Calculations on NbMoRuCo (space group No. 47) with GGA-PBE yield an atomic volume of 14 Å³/atom.
Calculations on CuCoNi2Al4 (space group Pmmm) with PET-OMat-S (machine-learned potential) yield an atomic volume of 12 Å³/atom.
Calculations on TaVC2 (space group No. 123) with r²SCAN yield an electronic DOS in a window of about ±0.2 eV centered on the Fermi energy of 0.476 states/eV per atom and a mean magnitude of the group velocity on the Fermi surface of 5.490 10⁵ m/s.
With HSE, we obtain for Sc4In3YN8 (space group No. 6) (-0.8% biaxial strain parallel to (001)) a computed minimum direct energy gap of 2.040 eV.
Calculations on Pb2Cd2SnTe5 (space group R3m) (-0.75% biaxial strain in the (0001) plane) with GGA-PBEsol yield an atomic volume of 30 Å³/atom.
Calculations on L12 VPt3 (-1.5% biaxial strain parallel to (111)) with GGA-PBE yield a net spin moment of 0.3 μB/atom. Measurements on unstrained VPt3 (Cu3Au type, Pm-3m) find a saturation moment per atom of 0.0253 μB (atomically ordered).
With GGA-PBE, we obtain for Fe4Ir2PtNi (space group No. 12) a mean distance between the iridium site and the 12 closest atoms of 2.637 Å.
With LAK, we obtain for CrMoO6 (space group No. 123) an electronic DOS in a window of about ±0.2 eV centered on the Fermi energy of 0.412 states/eV per atom.
Calculations on Cs2PbSnBr6 (space group No. 123) (-2.4% biaxial strain parallel to (110)) with PBE0 yield a computed band gap E_g of 2.2 eV.
Calculations on GeBiSbTe4 (space group No. 12) with r²SCAN yield an atomic volume of 31 Å³/atom.
With GFN1-xTB (tight binding), we obtain for Ga4Al2SbAs5 (space group No. 156) a wavenumber of the lowest-lying optical phonon at the Brillouin zone centre (negative if imaginary) of 22.13 1/cm.
With GGA-PBE, we obtain for TiVO4 (space group No. 65) (+1% biaxial strain parallel to (010)) a net spin moment of 0.2 μB/atom.
With GGA-PBEsol, we obtain for LaYH6O6 (space group P-6) (+2.4% biaxial strain in the (0001) plane, other dimensions held) a directionally averaged hole effective mass (harmonic mean) of 1.021 mₑ, a strain energy per atom of 4.345 meV per atom and a mean in-plane stress (negative in compression) of 3.074 GPa.
With r²SCAN, we obtain for Sc5In3N8 (space group Pmm2) (+0.8% uniaxial strain along [010]) (remark: doubtful) a directionally averaged hole effective mass (harmonic mean) of 0.660 mₑ.
With PET-OMat-S (machine-learned potential), we obtain for Rb2MnTe2 (space group No. 72) (at 4 gigapascals) an atomic volume of 35 Å³/atom. Experiment gives Rb2MnTe2 (Ibam) at ambient pressure a volume of 39.08 Å³/atom (diffraction).
With GGA-PBEsol, we obtain for Zn3Al2Ge3N8 (space group Cmm2) (at 7.5 GPa) (remark: doubtful) an electronic DOS in a window of about ±0.4 eV centered on the Fermi energy of 0.022 states/eV per atom.